{"formula": "NiB2O4", "sg": "C2", "xc": "r2SCAN+U", "average volume per atom [Å³ per atom]": 8.2}
{"formula": "trigonal Cs1 O12 Se2 Ta3", "sg": "P-3m1", "xc": "HSE06", "average volume per atom [Å³ per atom]": 16.1, "expt.": "volume = 15.47 Å³/atom (293 K, diffraction)"}
{"formula": "Na13Hg5", "sg": "I4/m", "xc": "PBE", "average volume per atom [Å³ per atom]": 29.9}
{"formula": "hexagonal Fe1 Lu6 Sb2", "sg": "P-62m", "xc": "r²SCAN", "average volume per atom [Å³ per atom]": 25.1, "expt.": "volume = 24.87 Å³/atom (diffraction)"}